* rock-salt LaTe (space group Fm-3m): DFT (r2SCAN) total magnetic moment per atom 0.0 μB per atom
* Cs4Ta7Se14 (cesium tantalum selenide) (space group P-6, hexagonal): DFT (r2SCAN) mass per unit volume 7.04 g/cm3, E_compound − E_competing phases 16 meV per atom, E_coh 4.89 eV atom⁻¹, density of states at the Fermi level 0.38 per eV per atom
* NaInTe2 (space group R-3m): hybrid DFT (HSE06) calculated min. direct gap 0.87 eV, calculated SOC-corrected band gap 0.34 eV
* La3Cu3Sb4 (space group I-43d): DFT (r2SCAN) volume per atom 24 Å^3/atom
* CuInI2 (copper indium iodide) (space group I-42d, tetragonal), (102) slab: r²SCAN+rVV10 (remark: perhaps lowered by a distortion) surface energy σ 0.2 J/m^2
* ScHfTi2N4 (space group C2/m): DFT (r2SCAN) E_f -2.0 eV atom⁻¹
* Pd3PbSn5 intermetallic (space group P4/nmm, tetragonal): DFT (r2SCAN) volume per atom 23 Å^3/atom
* Zr3Ga2Ge3Te (space group Pmmn, orthorhombic), (001) slab: DFT (r2SCAN) surface energy σ 0.2 J/m^2
* PdIn (space group P213): DFT (r2SCAN) total magnetic moment per atom 0.0 μB per atom
* Mg3ZnBe4Te8 (magnesium zinc beryllium telluride) (space group P1, triclinic): r²SCAN+rVV10 compression modulus 50 GPa
* Ba2TiO4 (space group Pnma): DFT (r2SCAN) total magnetic moment per atom 0.0 μB per atom
* BaYHO2 (space group P4/mmm, tetragonal): hybrid DFT (HSE06) calculated min. direct gap 4.13 eV, calculated SOC-corrected band gap 3.82 eV
* HfO2 (space group R-3): hybrid DFT (HSE06) calculated electronic band gap 6.1 eV [lab value: HfO2 (monoclinic, P21/c): band gap = 5.7 eV]
* FeIrTa2O8 (space group Imm2): r²SCAN+U volume per atom 11 Å^3/atom
* In4Ga3O9(AsO4) (space group R-3, rhombohedral), (0001) slab: DD-RSH-CAM, as a correction to r²SCAN+rVV10 ionisation energy (DD-RSH-CAM) 11.45 eV, electron affinity χ calculated with DD-RSH-CAM 7.78 eV
* ScTaN2 (scandium tantalum nitride) (space group P63/mmc, hexagonal), (0001) slab: DFT (r2SCAN) work function Φ 3.5 eV
* Cu2ReBr6 (copper rhenium bromide) (space group Pnn2, orthorhombic): r²SCAN+rVV10 mass per unit volume 5.73 g/cm3, E_compound − E_competing phases 53 meV per atom, E_coh 3.17 eV atom⁻¹
* HfTa8Al intermetallic (space group C2/m, monoclinic): DFT (r2SCAN) G-modulus 44 GPa, Young's modulus of elasticity 121 GPa
* Rb3B4C32 (space group P2/m, monoclinic), nonmagnetic calculation: DFT (r2SCAN) E_f -0.1 eV atom⁻¹
* W24N47Cl (space group C2), (021) surface: DFT (r2SCAN) surface energy σ 1.4 J/m^2
* CsSc16Te20 (cesium scandium telluride) (space group C2/m, monoclinic): r²SCAN+rVV10 (remark: the magnetic order is undecided) total magnetic moment per atom 0.0 μB per atom
* Mg2ZnO3 (space group I4/mmm): DFT (r2SCAN) volume per atom 9 Å^3/atom
* Sr2LaAlO5 (space group Ima2): an estimate of Ce³⁺'s light (r²SCAN+U ΔSCF and a learned potential's force constants, scaled to measurement) estimated photon energy of 5d → 4f emission from trivalent cerium 2.51 eV
* Ni8Ge7Si (space group Pm): DFT (r2SCAN) total magnetic moment per atom 0.0 μB per atom
* cerium niobate (space group C2/c, monoclinic): hybrid DFT (HSE06) calculated electronic band gap 2.9 eV [lab value: band gap = 3.25 eV (monoclinic fergusonite, powder, 300 K, diffuse reflectance)]
* BaTa18Mo16As4 (barium tantalum molybdenum arsenide) (space group P4/mmm, tetragonal): r²SCAN+rVV10 mass per unit volume 12.57 g/cm3, density of states at the Fermi level 0.47 per eV per atom
* Ta2ReSn intermetallic (space group P4/nmm, tetragonal), (001) slab: DFT (r2SCAN) surface energy σ 0.4 J/m^2
* olivine-type Ca2SnS4, (120) slab: r²SCAN+rVV10 (remark: perhaps lowered by a distortion) surface energy σ 0.6 J/m^2
* Cs2SnS3 (cesium tin sulfide) (space group C2/m, monoclinic): r²SCAN+rVV10 volume per atom 36 Å^3/atom
* ordered Hf0.25Ti0.75O2 (space group P-1, triclinic), (001) slab: r²SCAN+rVV10 surface energy σ 0.9 J/m^2
* MnCoC (space group P21/c): DFT (r2SCAN) maximum atomic magnetic moment μ_max 2.71 μB, saturation magnetisation μ_0M_s 1.45 T, absolute spin polarisation at the Fermi level 52 %, ferromagnetic stabilization energy relative to the lowest competing magnetic order 14 meV per magnetic atom
* TiV2Tc2 (space group R-3m): DFT (r2SCAN) G-modulus 98 GPa, Young's modulus of elasticity 255 GPa